| compound | symmetry | system | functional | remark | result | experimental value |
|---|---|---|---|---|---|---|
| MnRuCoSi(1 1 0) surface | F-43m, cubic | t$_{film}$ = 8.1 Å | TM | - | electron work function 4.7 eV | - |
| TiMoB$_{4}$ | P6/mmm, hexagonal | C$_{B}$ defect, 1/16 substitution | HSE06 hybrid DFT | - | substitution energy 2.3 eV | - |
| ordered CaBr$_{1.5}$Cl$_{0.5}$ | Pm, monoclinic | Cu$_{Ca}$ defect (next to 5 Br and 1 Cl), 1/8 substitution | r2SCAN meta-GGA | - | calculated width of the largest electronic gap close to E$_{F}$ 3.710 eV; calculated energy separation between the highest filled and lowest empty states 0.561 eV | - |
| Mn$_{2}$FeAl | P4mm, tetragonal | - | r²SCAN+rVV10 | - | N(E) within ~0.4 eV of E$_{F}$ 0.690 states/eV per atom; spin polarization P close to the Fermi level -28.18 %; largest single-site spin moment (m$_{max}$) 3.558 μ_B | - |
| HfPdGe | P31m, trigonal | Ga$_{Ge}$ defect (next to 6 Hf and 3 Pd), 1/9 substitution | HSE06 hybrid DFT | - | substitution energy 0.6 eV | - |
| SrCu2Sn2 | P-1 | - | r2SCAN meta-GGA | - | lattice parameter a 4.304 Å; unit cell dimension b 4.843 Å; c-axis lattice parameter 6.034 Å; ρ 6.711 g/cm^3; mean NN distance 2.716 Å; avg. distance from Cu to its 6 NNs 2.624 Å | - |
| 1T-TaS$_{2}$ | - | - | SCAN+rVV10 | - | atomic volume 19 Å³/atom | TaS2 (Fmm2): volume 35.06 Å³/atom (diffraction) |
| SrCa$_{2}$MgAu$_{4}$(10-10) surface | R-3m, rhombohedral | t$_{film}$ = 7.2 Å | DFT (PBEsol) | - | electron work function 2.7 eV | - |
| Sc$_{3}$P | Pnma, orthorhombic | Hf$_{Sc}$ defect (3-fold site), 1/24 substitution | r2SCAN meta-GGA | - | lattice parameter a 6.767 Å; unit cell dimension b 8.437 Å; c-axis lattice parameter 5.762 Å; mean dopant-site bond length (CN = 3) 2.721 Å; relative change in volume per atom -0.384 % | - |
| FePtPd2 | P4/mmm | neutral Pt vacancy, 32-atom cell, from the pure elements | PET-OMat-S (machine-learned potential) | - | defect formation enthalpy ΔH$_{f}$ 1.7 eV | - |
| Ti$_{2}$WAl$_{9}$ | Fmmm, orthorhombic | - | EAM (force field) | doubtful: it relaxed to a cell whose proportions differ from the given one's by over 8% | polycrystalline shear wave velocity 2.448 km s⁻¹; θ$_{D}$ from elastic constants 319.8 K | - |
| Rh5Ni4 | I4/mmm | (101) surface, 6.6 Å film | r2SCAN meta-GGA | - | net spin moment 0.9 μB per atom | - |
| Ca$_{2}$Pt$_{4}$GaSi$_{3}$ | C222, orthorhombic | Al$_{Si}$ defect (5-fold site), 1/9 substitution | DFT (PBEsol) | - | lattice parameter a 5.773 Å; unit cell dimension b 5.958 Å; c-axis lattice parameter 10.16 Å; mean dopant-site bond length (CN = 5) 2.509 Å; relative change in volume per atom 0.313 % | - |
| Pd$_{2}$NiAu(11-20) surface | R-3m, rhombohedral | t$_{film}$ = 6.9 Å | AM05 | - | net spin moment 0.3 μB per atom | - |
| BGO (Bi$_{4}$Ge$_{3}$O$_{12}$) | - | Ta$_{Bi}$ defect, 1/8 substitution | N12 | doubtful: the moment doesn't fit the electron count, so bands are partly filled on this k-mesh | calculated width of the largest electronic gap close to E$_{F}$ 2.487 eV; calculated energy separation between the highest filled and lowest empty states 0.000 eV | undoped Bi4Ge3O12 (eulytite, I-43d): band gap 4.1 eV (298 K, approximate) |
| Sb$_{2}$Se$_{2}$Te | R3m, rhombohedral | Br$_{Te}$ defect, 1/7 substitution | r²SCAN+D3(BJ) | - | lattice parameter a 4.147 Å; c-axis lattice parameter 29.40 Å; mean dopant-site bond length (CN = 3) 3.087 Å; relative change in volume per atom 1.112 % | - |
| RuPt7Al8 | Pm-3m | - | r2SCAN meta-GGA | - | atomic volume 14 Å³/atom | - |
| Mg$_{2}$Sn$_{2}$GeO$_{8}$ | C2, monoclinic | - | G0W0+BSE | - | index of refraction at 589 nm (excitons included) 1.862 | - |
| Pd2Bi | P-62m | - | PET-MAD-S 1.6 (machine-learned potential) | - | G$_{Hill}$ 14.76 GPa; VRH-averaged elastic modulus E 42.39 GPa; elastic constant C$_{11}$ 152.9 GPa; elastic constant C$_{12}$ 119.4 GPa; elastic constant C$_{13}$ 94.84 GPa; elastic constant C$_{33}$ 112.5 GPa | - |
| CsMgTlCl$_{6}$(11-20) surface | P312, trigonal | t$_{film}$ = 13.3 Å | DFT-LDA | doubtful: it includes the strain energy of another functional's geometry | E$_{surf}$ 0.3 J m-2 | - |
| NiAl$_{5}$ | I4/mcm, tetragonal | neutral V$_{Ni}$ defect, 48 atoms per supercell | DFT (PBEsol) | - | N(E) within ~0.4 eV of E$_{F}$ 0.313 states/eV per atom | - |
| TiPtO$_{4}$ | I4$_{1}$md, tetragonal | - | MS0 | - | calculated width of the largest electronic gap close to E$_{F}$ 1.137 eV; calculated energy separation between the highest filled and lowest empty states 1.137 eV | - |
| Al$_{4}$Ti$_{3}$O$_{12}$ | R-3, rhombohedral | - | DFT (PBEsol) | - | calculated bandgap energy 2.7 eV | - |
| Ca2Cu4Si3P | P4mm | neutral Cu-on-Si antisite (site 3 of 3), 40-atom cell, from the pure elements | HSE06 hybrid DFT | doubtful: it includes the strain energy of another functional's geometry | defect formation enthalpy ΔH$_{f}$ 0.9 eV | - |